Crystal & Space group & System & Functional & Remark & Highest optical phonon frequency at Γ [1/cm] & experiment \\
\hline
ordered Cd0.25Zn0.75Te & P-4m2 & - & PBEsol & without LO-TO splitting & 192 & - \\
Hf2RuAl3 intermetallic & R-3m & - & N12 & without LO-TO splitting & 486 & - \\
ordered AlP0.5As0.5 & R-3m & biaxially strained by +1.6% in the (0001) plane & PET-OMat-S (machine-learned potential) & without LO-TO splitting & 319 & - \\
cesium lithium platinum fluoride CsLiPtF6 & P312 & lattice parameters set to RbLiPtF6 values & PBEsol & without LO-TO splitting & 594 & - \\
TiGe2 & P6222 & - & PET-MAD-S 1.6 (machine-learned potential) & without LO-TO splitting & 285 & - \\
In5GaSe3S3 & P3m1 & biaxially strained by +2.25% in the (0001) plane & r2SCAN+D3(BJ) & without LO-TO splitting & 273 & - \\
niobium aluminum carbide Nb3AlC & Pm-3m & - & PET-OMat-S (machine-learned potential) & without LO-TO splitting & 650 & - \\
V4SnC2Se & P-6m2 & - & PBEsol & without LO-TO splitting & 685 & - \\
anticotunnite lithium oxide & - & - & PBEsol & without LO-TO splitting & 668 & Li2O (antifluorite, Fm-3m): highest zone-centre phonon 520 cm⁻¹ (powder, Raman spectroscopy) \\
ordered PbS0.5Se0.5 & I-42d & - & PBEsol & without LO-TO splitting & 189 & - \\
CoAsO4 & C2/m & at 4 GPa & rVV10 & without LO-TO splitting & 635 & - \\
V2WC2 & R3m & - & PBEsol & without LO-TO splitting & 715 & - \\
calcium peroxide (CaO2) & Pa-3 & - & r2SCAN+D3(BJ) & without LO-TO splitting & 898 & - \\
Cu4SnP10 & R3m & - & r2SCAN & without LO-TO splitting & 494 & - \\
RbIn4I5 & I4/m & +2.25% biaxial strain in the (001) plane & PET-OMAD-S (machine-learned potential) & without LO-TO splitting & 118 & - \\
cesium potassium sodium antimonide CsKNaSb & P-3m1 & - & PBEsol & without LO-TO splitting & 145 & - \\
Rh3ZnGa2 & P4/mmm & - & HSE06 & without LO-TO splitting & 256 & - \\
Ga3Al2Bi3Sb2 & C2 & - & r2SCAN & without LO-TO splitting & 296 & - \\
Sr2GeO4 & I4/mmm & - & r2SCAN & without LO-TO splitting & 613 & - \\
Ni2Te & P63/mmc & - & r2SCAN & without LO-TO splitting & 227 & - \\
Pb2Sb2O4BrCl & Amm2 & +1.6% uniaxial strain along [001] & r2SCAN & without LO-TO splitting & 572 & - \\
MgCdTeS & Pm & strained +5.4% in shear between [001] and [010] & PET-MAD-S 1.6 (machine-learned potential) & without LO-TO splitting & 334 & - \\
TaNbAg3 intermetallic & Cmcm & - & PBEsol & without LO-TO splitting & 205 & - \\
Cu2Lu2STe3 & C2 & lattice parameters set to Cu2In2STe3 values & MACE-MPA-0 (machine-learned potential) & without LO-TO splitting & 317 & - \\
lead(IV) chloride (PbCl4) & C2/c & pressure: 3 GPa & r2SCAN+D3(BJ) & without LO-TO splitting & 350 & - \\
LaIr3Pt2 intermetallic & P6/mmm & - & MACE-MPA-0 (machine-learned potential) & without LO-TO splitting & 181 & - \\
Re2CoZn intermetallic & P4mm & - & HSEsol & without LO-TO splitting & 244 & - \\
Mg3CdO4 & Pmmm & -0.75% uniaxial strain along [100] & PBEsol & without LO-TO splitting & 570 & - \\
barium zirconium tantalum oxide Ba2ZrTaO6 & Fm-3m & - & SevenNet-0 (machine-learned potential) & without LO-TO splitting & 637 & - \\
BaZn2SiGe & Imm2 & - & PET-MAD-S 1.6 (machine-learned potential) & without LO-TO splitting & 256 & - \\
Ga2Al2P3As & P3m1 & - & PBEsol & without LO-TO splitting & 441 & - \\
Na2HgBr3Cl & Cm & - & HSE06 & without LO-TO splitting & 278 & - \\